Simulation summary

## SrCu2As2 (space group I4/mmm)
PBEsol results
volume: 18.5 Å³/atom

## NaNCO (space group R3m), +2.4% biaxial strain in the (0001) plane
WC results
volume: 14.9 Å³/atom
measured: unstrained NaNCO (R3m): volume = 13.93 Å³/atom (diffraction)

## magnesium monoxide (space group Fm-3m, no. 225), under 6 GPa
PBEsol results
volume: 9.0 Å³/atom
measured: MgO (Fm-3m) at ambient pressure: volume = 9.33 Å³/atom (298 K, diffraction)

## otavite (cadmium(II) carbonate) (space group R-3c, no. 167)
PET-OMAD-S (machine-learned potential) results
volume: 11.4 Å³/atom
measured: volume = 11.39 Å³/atom (diffraction)

## lithium zirconium nitride (space group P-3m1, no. 164), -1.6% biaxial strain parallel to (0001)
MACE-MPA-0 (machine-learned potential) results
volume: 10.1 Å³/atom

## Zr2TaSbN4 (space group P-6m2, no. 187)
PW91 results
volume: 13.2 Å³/atom

## GaAlN2 (space group R3m)
PET-OMAD-S (machine-learned potential) results
volume: 10.9 Å³/atom

## cubic rhenium(VI) oxide (space group Pm-3m, no. 221), +1.2% biaxial strain parallel to (001)
PET-OMat-S (machine-learned potential) results
volume: 13.9 Å³/atom
measured: unstrained ReO3 (Pm-3m): volume = 13.02 Å³/atom (diffraction)

## Pt-Al compound Pt2Al3 (space group P-3m1, no. 164), uniaxial [0001] strain of -0.5%
MACE-MPA-0 (machine-learned potential) results
volume: 16.1 Å³/atom

## AuCu3-type LaBi3
PET-OMAD-S (machine-learned potential) results
volume: 30.5 Å³/atom

## antifluorite disodium selenide
PBEsol results
volume: 25.8 Å³/atom
measured: volume = 26.31 Å³/atom (diffraction)

## strontium zinc antimonide (SrZn2Sb2) (space group P-3m1, no. 164)
PBEsol results
volume: 26.5 Å³/atom
measured: volume = 27.06 Å³/atom (diffraction)

## silver zinc nitride (AgZnN) (space group F-43m, no. 216)
WC results
volume: 13.1 Å³/atom

## ordered AlAs0.25P0.75 (space group P-43m, no. 215)
LDA results
volume: 20.6 Å³/atom

## antifluorite dimagnesium silicide, uniaxial [001] strain of +1.5%
PBEsol results
volume: 21.3 Å³/atom
measured: unstrained Mg2Si (Fm-3m): volume = 21.22 Å³/atom (diffraction)

## strontium monosilicide (space group Cmcm, no. 63)
PBEsol results
volume: 26.7 Å³/atom
measured: volume = 27.64 Å³/atom (diffraction)

## zirconium niobium carbide (ZrNb2C3) (space group P-3m1, no. 164)
PBE results
volume: 11.9 Å³/atom

## Al-Cu compound AlCu (space group P-6m2, no. 187)
PET-MAD-S 1.6 (machine-learned potential) results
volume: 13.3 Å³/atom
measured: AlCu (C2/m): volume = 14.03 Å³/atom (diffraction)

## monoclinic digallium trisulfide
PET-OMAD-S (machine-learned potential) results
volume: 21.3 Å³/atom
measured: volume = 21.34 Å³/atom (294 K, diffraction)

## zinc-blende gallium monoarsenide
GFN1-xTB (tight binding) results
volume: 24.1 Å³/atom
measured: volume = 22.59 Å³/atom (diffraction)

## hexagonal indium mononitride, uniaxial [11-20] strain of +1.2%
PBEsol results
volume: 15.5 Å³/atom
measured: unstrained InN (P63mc): volume = 15.39 Å³/atom (diffraction)

## Sr4Cl7F (space group P-43m, no. 215)
vdW-DF-C09 results
volume: 26.4 Å³/atom

## Pd-Bi compound PdBi (space group P63/mmc, no. 194)
PBE results
volume: 23.3 Å³/atom
measured: volume = 22.04 Å³/atom (diffraction)

## K2HI (space group P4/mmm, no. 123)
PBEsol results
volume: 37.0 Å³/atom

## 2H-stannic sulfide, +0.5% biaxial strain parallel to (0001)
PBE+D3(BJ) results
volume: 22.6 Å³/atom

## alpha-titanium
GFN1-xTB (tight binding) results
volume: 18.2 Å³/atom
measured: volume = 17.66 Å³/atom (diffraction)

## MgZnSSe (space group Pmm2, no. 25), +2.4% biaxial strain parallel to (010)
PW91 results
volume: 24.6 Å³/atom

## rock-salt barium monotelluride
PET-OMat-S (machine-learned potential) results
volume: 44.6 Å³/atom
measured: volume = 42.62 Å³/atom (diffraction)

## zinc-blende AlP (space group F-43m)
GFN1-xTB (tight binding) results
volume: 21.5 Å³/atom

## Sr-La compound Sr3La (space group Pm-3m, no. 221)
PBEsol results
volume: 46.5 Å³/atom

## zinc-blende aluminium antimonide
r2SCAN results
volume: 29.6 Å³/atom
measured: volume = 28.86 Å³/atom (diffraction)

## tetragonal SrC2 (space group I4/mmm), -1% uniaxial strain along [110]
PBEsol results
volume: 18.3 Å³/atom
measured: unstrained SrC2 (I4/mmm): volume = 19.09 Å³/atom (diffraction)